Q: What does rVV10 give for ZnSiN2 (space group P-6m2, no. 187)?
A: The softest optical mode frequency at q = 0 (negative if unstable) is -224.9 cm-1.

Task: estimate the DFT-PBEsol result for Ga2Al2N3P (space group Pm, no. 6).
Answer: G_H 83.63 GPa, VRH Young's modulus 212.0 GPa, ν_H 0.267, Vickers hardness (empirical model) 12.63 GPa and longitudinal acoustic velocity (polycrystalline average) 7.812 km/s

Q: What does DFT (LDA) give for SbBP2 (space group P-3m1, no. 164)?
A: The density of electronic states g(E) within roughly 0.2 eV on either side of the Fermi level is 0.265 states/eV per atom.

Q: What does DFT-PBE give for PtNi7Si8 (space group Cm, no. 8) (ε = +3% along [010], all other strain components zero)?
A: The average nearest-neighbor distance ⟨d_NN⟩ is 2.321 Å, the shortest Pt nearest-neighbour distance is 2.394 Å and the longest Pt–neighbour distance in the first coordination sphere is 2.798 Å.

Q: What does DFT-PBEsol give for Ba2CaAs2 (space group Cmc2_1, no. 36) (+3.6% biaxial strain parallel to (001))?
A: The direction-averaged hole mass m_h (harmonic mean) is 0.643 m0 and the average in-plane normal stress (+ tensile, − compressive) is 1.750 GPa.

Task: estimate the PET-OMat-S (machine-learned potential) result for MnP-type PtGe (space group Pnma, no. 62).
Answer: volume per atom 16.8 Å3/atom
When it is measured, the volume is 16.14 Å³/atom (diffraction).

Task: estimate the LDA (VWN) result for Mn2GaAlGe2 (space group P4mm, no. 99).
Answer: theoretical VBM–CBM gap 0.00 eV

Q: What does DFT-PBEsol give for NdPO4 (space group P6222)?
A: The maximum local spin moment is 2.823 Bohr magnetons.